Computed values

Q: What does PET-OMat-S (machine-learned potential) give for ordered Sn0.5Si0.5O2 (F-43m)?
A: The atomic volume is 22.7 Å^3/atom.

Q: What does PET-OMat-S (machine-learned potential) give for the lithium magnesium gallium germanide LiMgGa2Ge2 (P3m1)?
A: The atomic volume is 18.8 Å^3/atom.

Q: What does GGA-PBEsol give for CuPt-ordered InGaSb2 (R3m)?
A: The atomic volume is 31.6 Å^3/atom.

Task: estimate the PET-OMat-S (machine-learned potential) result for the potassium zirconium molybdenum oxide K2ZrMoO6 (P4/mmm) (under an applied pressure of 4 GPa).
Answer: atomic volume 13.3 Å^3/atom

Q: What does PBEsol+D3(BJ) give for LiNO3 (R-3c) ([11-20] axis strained uniaxially by -0.5%)?
A: The atomic volume is 9.2 Å^3/atom.

Task: estimate the LDA result for TiNbSi2 (Pmmm).
Answer: atomic volume 14.6 Å^3/atom

Task: estimate the GGA-PBEsol result for the yttrium nickel silicide Y2NiSi3 (P-6m2).
Answer: atomic volume 18.0 Å^3/atom

Q: What does SevenNet-0 (machine-learned potential) give for the cobalt telluride CoTe (P63/mmc)?
A: The atomic volume is 17.5 Å^3/atom.

Q: What does PBE+D3(BJ) give for In4Se3S (P3m1) (+2% biaxial strain in the (0001) plane)?
A: The atomic volume is 28.9 Å^3/atom.

When unstrained Li3N (P6/mmm) is measured, the volume is 11.36 Å³/atom (diffraction).
Task: estimate the BLYP result for the lithium nitride Li3N (P6/mmm) ([0001] axis strained uniaxially by +0.5%).
Answer: atomic volume 11.2 Å^3/atom

Measurements on unstrained ZnS (16-layer polytype, P63mc) find a volume of 19.78 Å³/atom (diffraction).
Task: estimate the Stillinger-Weber (force field) result for 18R-ZnS (biaxially strained by +1% in the (0001) plane).
Answer: atomic volume 19.9 Å^3/atom

Q: What does r²SCAN give for LiCuCl2 (R-3m)?
A: The atomic volume is 16.6 Å^3/atom.

Q: What does GFN1-xTB (tight binding) give for Pb5SSe4 (Immm)?
A: The atomic volume is 25.4 Å^3/atom.

Task: estimate the GGA-PBEsol result for RuRh2Co2 intermetallic (I4/mmm).
Answer: atomic volume 12.3 Å^3/atom

Q: What does GGA-PBEsol give for ordered PbS0.5Te0.5 (C2/m)?
A: The atomic volume is 29.4 Å^3/atom.

Task: estimate the GGA-PBE result for GeSi2N4 (R3m) (+2.4% uniaxial strain along [1-100]).
Answer: atomic volume 9.2 Å^3/atom

Task: estimate the r²SCAN result for Cs2TiCl3Br3 (R3m) (at 3 GPa).
Answer: atomic volume 28.5 Å^3/atom

Q: What does MACE-MPA-0 (machine-learned potential) give for Cu2AsCl (P3m1) (biaxially strained by +1% in the (0001) plane)?
A: The atomic volume is 17.9 Å^3/atom.

Task: estimate the GGA-PBEsol result for TiSiC2 (R3m).
Answer: atomic volume 11.6 Å^3/atom

Q: What does PET-MAD-S 1.6 (machine-learned potential) give for Ga2B3As5 (R3m)?
A: The atomic volume is 17.1 Å^3/atom.

As measured, unstrained Ni2P2O7 (P21/c) has a volume of 10.71 Å³/atom (diffraction).
Task: estimate the GGA-PBEsol result for sigma-Ni2P2O7 (biaxially strained by +1% in the (001) plane) (remark: not the ground state).
Answer: atomic volume 10.3 Å^3/atom

Q: What does PET-OMat-S (machine-learned potential) give for PbSi4C5 (R3m)?
A: The atomic volume is 11.9 Å^3/atom.

Task: estimate the GGA-PBEsol result for LuSi2NbO8 (I-4m2).
Answer: atomic volume 10.7 Å^3/atom

Task: estimate the PBE+D4 result for MgZn2O3 (P-3m1) (at 3 GPa).
Answer: atomic volume 9.6 Å^3/atom